Computed values

Within DFT-HSE06, β-trilithium tantalate in C2/c (pressurized to 5 GPa) is found to have a calculated band-gap energy of 6.1 eV. When Li3TaO4 (C2/c) at ambient pressure is measured, the smallest direct gap is 4.85 eV (diffuse reflectance). tetragonal AgInGa5 in P4/mmm was studied in PBEsol+D3(BJ)+SOC, where its electronic DOS in a window of about ±0.2 eV centered on the Fermi energy equals 0.387 states/eV per atom. Within r2SCAN+rVV10, tetragonal tungsten tetrabromide oxide in I4 (under biaxial strain of -2.25% in the (001) plane, other dimensions fixed) is found to have a calculated band-gap energy of 1.2 eV. orthorhombic BaYNaTe3 in Cmcm was studied in PET-OMAD-S (machine-learned potential), where its lowest optical phonon frequency at Γ (imaginary shown as negative) equals 32.77 1/cm. cubic Rb2CsRuF6 in Fm-3m was studied in MN15-L (remark: doubtful: the average over energy may be far from the value at the Fermi level itself, and can even change the other way), where its electronic DOS in a window of about ±0.2 eV centered on the Fermi energy equals 0.814 states/eV per atom. Within BEEF-vdW, SiSb4Se7 in P-3m1 is found to have an electron effective mass m* of 0.18 mₑ. Within DFT-r2SCAN, trigonal In4Sn4BiSb3 in P3m1 is found to have a lattice constant a of 8.672 Å, a c-axis length of 5.490 Å, a crystal density of 7.006 g/cm^3 and an average nearest-neighbor distance ⟨dNN⟩ of 3.034 Å. orthorhombic CdMnSSe in Pmm2 (spin-unpolarized) was studied in SCAN+rVV10, where its calculated band-gap energy equals 0.0 eV. Within DFT-r2SCAN, tetragonal SrCu2SiS4 in P-42c (pressurized to 3 GPa) is found to have a hole effective mass (harmonic mean over directions) of 1.445 mₑ. tetragonal UNi2P2 in I4/mmm ([110] axis strained uniaxially by +2.25%) was studied in DFT-r2SCAN, where its electronic DOS in a window of about ±0.2 eV centered on the Fermi energy equals 0.651 states/eV per atom, its spin polarisation in the vicinity of the Fermi level equals 41.21 % and its largest local magnetic moment (spin contribution) equals 2.194 Bohr magnetons. Within PBEsol+SOC, rhombohedral La3CdO4 in R-3m (at the lattice parameters of Cm3CdO4) is found to have a calculated band-gap energy of 0.0 eV. Within BLYP, tetragonal Co3AlS4 in I-42m is found to have a net spin moment of 0.8 μB per atom. YWF6 in Fm-3m was studied in DFT-r2SCAN, where its crystal density equals 4.284 g/cm^3, its average nearest-neighbor distance ⟨dNN⟩ equals 2.060 Å, its lattice constant a equals 8.432 Å and its average Y-site bond length (6 nearest neighbors) equals 2.173 Å. Within DFT-HSE06, tetragonal Cu2HgSiS4 in I-42m (pressurized to 2 GPa) is found to have an electron effective mass m* of 0.22 mₑ. triclinic C10H6Cl6N2O2 in P-1 was studied in HSE06+D3(BJ), where its calculated smallest valence-to-conduction band gap at the same k-point equals 3.750 eV. Within DFT (LDA), monoclinic Cu3AlGa2Te6 in Cm (Cm-type order, 40% pairs of dissimilar atoms) (remark: doubtful: it includes the strain energy of another functional's geometry) is found to have a formation enthalpy of -0.2 eV/atom. tetragonal tin(II) oxide in I4/m (under biaxial strain of +2.4% in the (100) plane, other dimensions fixed) was studied in rev-vdW-DF2 (remark: doubtful), where its electron effective mass m* equals 0.47 mₑ. monoclinic Cu2Sn2Te3 in P21/c was studied in HSE12, where its calculated band-gap energy equals 0.0 eV. Within PET-OMat-S (machine-learned potential), rhombohedral Cu3NbS3Se in R3m is found to have a K0 of 39 GPa. rhombohedral La6MoO12 in R-3 was studied in evGW0@r2SCAN, where its calculated band-gap energy equals 4.5 eV. Within r2SCAN-L, rhombohedral CaAl2As2 in R-3m (applied [1-100]–[11-20] shear of +3.6%) is found to have a ΔE vs. the undeformed cell of 4.826 meV/atom and a shear component of the stress tensor of 1.801 GPa. Within rVV10, monoclinic MgCu2Cl6 in C2/m (remark: without LO-TO splitting) is found to have an ω_max(Γ) of 331 1/cm. tetragonal Mn3Pt5 in P4/mmm was studied in DFT-r2SCAN (remark: not the ground state), where its average volume per atom equals 15 Å^3/atom. Within TPSS, SnGe4S3Te2 in R3m is found to have a calculated band-gap energy of 0.4 eV.